DFT results

InAlPSb (space group Pmm2), at 1.5 GPa by HSE03 -> theoretical smallest direct gap 0.771 eV
Zn2HgSSe2 (space group Cm) by MGGAC -> theoretical smallest direct gap 1.603 eV
4H-ZnS (space group P63mc) by B1WC -> theoretical smallest direct gap 3.247 eV [lab value: band gap 3.85 eV (4H)]
Zn3Mg2Se3TeS (space group Cm) by OFR2 -> theoretical smallest direct gap 1.397 eV
Zn3Mg2Te5 (space group R3m) by DFT-PBEsol -> theoretical smallest direct gap 1.362 eV
SrMg2O3 (space group P-3m1) by rSCAN -> theoretical smallest direct gap 4.188 eV
Ag2CuSbS4 (space group I-42m) by DFT-HSE06 -> theoretical smallest direct gap 0.682 eV
Zn6Te5S (space group Cm) by r²SCAN+D3(BJ)+SOC -> theoretical smallest direct gap 1.060 eV
Lu2YF3Br6 (space group C2/m), uniaxial strain ε = +0.5% along [001] by rVV10 -> theoretical smallest direct gap 3.537 eV
MgK2C2O6 (space group R-3m) by revM11 -> theoretical smallest direct gap 12.00 eV
MgGa2SiN4 (space group I-42m), at 6 GPa by DFT-HSE06 -> theoretical smallest direct gap 4.626 eV
GaNH2 (space group P3m1) by HSE06+D3(BJ) -> theoretical smallest direct gap 4.930 eV
K2NiF4-type Ca2SiO4 (space group I4/mmm), +2% biaxial strain in the (100) plane, other dimensions held by r²SCAN+D4 -> theoretical smallest direct gap 5.657 eV
BiInTe2 (space group R3m) by DFT-HSE06 -> theoretical smallest direct gap 0.649 eV, hole mass (harmonic mean over directions) 0.249 m_e
beta-Zn2P2O7 (space group C2/m) by DFT (LDA) -> theoretical smallest direct gap 4.484 eV
RuHfI6 (space group P-31m), (0001) biaxial strain, ε∥ = +1.5%, ε⊥ = 0 by HSE06+D3 -> theoretical smallest direct gap 2.668 eV, energy relative to the unstrained cell 0.458 meV/atom, mean in-plane stress, positive in tension 0.178 GPa
MgAgRbCl4 (space group I4mm) by rSCAN -> theoretical smallest direct gap 3.481 eV
TaTi2YO8 (space group I-4m2), constrained to the LaTi2TaO8 lattice by DFT-HSE06 -> theoretical smallest direct gap 4.169 eV
Al2Ag2S2TeSe (space group P1) by DFT-r2SCAN -> theoretical smallest direct gap 1.957 eV
Al2Se3 (space group Cc), +2% equibiaxial strain in (001) by HISS -> theoretical smallest direct gap 3.441 eV, energy relative to the unstrained cell 3.595 meV/atom, mean in-plane stress, positive in tension 1.082 GPa [lab value: unstrained Al2Se3 (Cc): band gap 3.1 eV]
wurtzite CdS by B3PW91 -> theoretical smallest direct gap 2.514 eV [lab value: band gap 2.5 eV (298 K)]
SnBaNa2Br6 (space group R3) by rev-vdW-DF2 -> theoretical smallest direct gap 3.418 eV
Mg2GeO4 (space group Fd-3m), +3% uniaxial strain along [001] by DFT-HSE06 -> theoretical smallest direct gap 5.133 eV, energy relative to the unstrained cell 6.076 meV/atom, uniaxial stress, positive in tension 6.426 GPa [lab value: Mg2GeO4 (spinel, Fd-3m): optical gap 5.1 eV (film, spectroscopic ellipsometry)]
GaIrTaLi (space group F-43m), constrained to the LiTaIrAl lattice by DFT-HSE06 -> theoretical smallest direct gap 2.099 eV
SrPbF6 (space group Fm-3m) by HLE17 -> theoretical smallest direct gap 4.410 eV
V2MgO6 (space group C2/m), -0.8% equibiaxial strain in (001) by DFT-HSE06 (remark: doubtful: this method may have relaxed the cell to another structure than the given one) -> theoretical smallest direct gap 4.384 eV
Y2GeO5 (space group Cmc21), +2% equibiaxial strain in (001) by r²SCAN+rVV10 -> theoretical smallest direct gap 2.846 eV
AlAgSe2 (space group P3m1) by DSH -> theoretical smallest direct gap 2.206 eV [lab value: AlAgSe2 (chalcopyrite, I-42d): band gap 2.55 eV]
AgRbSb2S4 (space group C2), constrained to the RbKSb2S4 lattice by DFT-HSE06 (remark: doubtful: a control may not isolate what it is meant to, or may not be quite as described) -> theoretical smallest direct gap 2.377 eV
TiSrO3 (space group R-3), (10-10) biaxial strain, ε∥ = +3%, ε⊥ = 0 by DFT-HSE06 -> theoretical smallest direct gap 5.278 eV [lab value: unstrained TiSrO3 (cubic perovskite, Pm-3m): smallest direct gap 3.75 eV]
ZnTe (space group P6422), +4.5% shear, axes [0001] and [1-100] by r²SCANh -> theoretical smallest direct gap 1.542 eV, energy relative to the unstrained cell 5.301 meV/atom, shear stress 1.457 GPa [lab value: unstrained ZnTe (cubic, F-43m): band gap 2.25 eV (300 K)]
Sn3GeS2Se6 (space group P3m1), -1.6% equibiaxial strain in (0001) by r²SCANh -> theoretical smallest direct gap 1.089 eV